Calculated properties

Al₃P₂As (space group P3m1) (+2.4% biaxial (0001) strain at constant perpendicular cell length) was studied in GW (G0W0 from PBE), where its calculated band gap equals 2.11 eV. Within PBE0, tetragonal ZrOS is found to have a calculated band gap of 2.24 eV. PtK₂C₂ (space group P3̄m1) ((0001) plane strained biaxially by -1%) was studied in GGA-PBE, where its calculated band gap equals 1.00 eV. AlScYN₃ (space group P3m1) (uniaxial strain ∥ [11̄00]: +2.4%) was studied in HSE06 hybrid DFT, where its calculated band gap equals 1.29 eV. Within PBE0, Al₂GaInP₄ (space group P3m1) ((0001) plane strained biaxially by +3%) is found to have a calculated band gap of 2.25 eV. Within HSE06@PBE, InGa3O6 (space group Cm) is found to have a calculated band gap of 3.58 eV. As measured, (In0.25Ga0.75)2O3 (alloy) has a band gap of 4.55 eV (film). W₂S₃Se (space group P3m1) (at p = 1.5 GPa) was studied in GW (G0W0 from PBE), where its calculated band gap equals 1.12 eV. Within DFT-LDA, Ga₂PSb (space group P4̄m2) ((001) plane strained biaxially by +1.5%) is found to have a calculated band gap of 0.15 eV. Within GGA-PBEsol, SrSi6N8 (space group Imm2) (-1.5% uniaxial strain along [001]) is found to have a calculated band gap of 3.19 eV. Experimentally, unstrained SrSi6N8 (Imm2) has a band gap of 3.6 eV (powder, diffuse reflectance edge). Zn₂CdMgS₄ (space group P3m1) (uniaxial strain ∥ [0001]: +3%) was studied in PBE0@PBE, where its calculated band gap equals 3.33 eV. TiS₂ (space group P3̄m1) ((0001) plane strained biaxially by +1.5%) was studied in GGA-PBEsol, where its calculated band gap equals 0.00 eV. In the lab, unstrained TiS2 (P-3m1) shows a band gap of 0.2 eV (approximate, degenerate semiconductor). Within PBE+U, TiZrBa₂O₆ (space group Fm3̄m) is found to have a calculated band gap of 2.55 eV. In experiments on TiZrBa2O6 (alloy, Pm-3m), the band gap is 3.3 eV (diffuse reflectance). ZnSn₂CaO₄ (space group I4mm) ((001) plane strained biaxially by -2%) was studied in PBE+D3(BJ), where its calculated band gap equals 1.67 eV. Within r2SCAN meta-GGA, SnPbSr₂O₆ (space group P4/mmm) (remark: doubtful: so small a gap may close between the k-points) is found to have a calculated band gap of 0.08 eV. Within vdW-DF-cx, Ca3AsSb (space group Pmm2) (-1% biaxial strain in the (001) plane) is found to have a calculated band gap of 0.76 eV. Within PBE0@PBE, HfSSe (space group P3m1) is found to have a calculated band gap of 2.04 eV. AlYN₂ (space group P4/mmm) was studied in GGA-PBE, where its calculated band gap equals 0.49 eV. Within r2SCAN meta-GGA, Ni₈CN (space group P4/mmm) is found to have a calculated band gap of 0.00 eV. Within SCAN, Mo₂VCsO₈ (space group P3̄m1) is found to have a calculated band gap of 0.00 eV. H₂Cd₂SiO₅ (space group Imm2) (in the unit cell of H₂Zn₂SiO₅) was studied in HSE06@PBE, where its calculated band gap equals 3.76 eV. Ge₂SnTiO₆ (space group P4/mmm) was studied in PBEsol0, where its calculated band gap equals 3.44 eV. CoAuGe2 (space group Pmn21) (-3% uniaxial strain along [100]) was studied in GGA-PBEsol, where its calculated band gap equals 0.00 eV. Within r2SCAN meta-GGA, Al₂GaIn₂N₅ (space group R3m) is found to have a calculated band gap of 1.14 eV. NbGaSr₂N₄ (space group P4mm) was studied in r2SCAN meta-GGA, where its calculated band gap equals 0.66 eV.